Simulation summary

crystal  symmetry  method  density of electronic states g(E) within roughly 0.2 eV on either side of the Fermi level [states/eV per atom]  average Fermi velocity [10⁵ m/s]  spin polarization near the Fermi level [%]  max. atomic spin moment m_s [μB]  experiment
nickel  Fm3̄m  TPSS  1.520  2.977  -78.04  0.604  ordered moment 0.62 μB (for Ni, neutron scattering)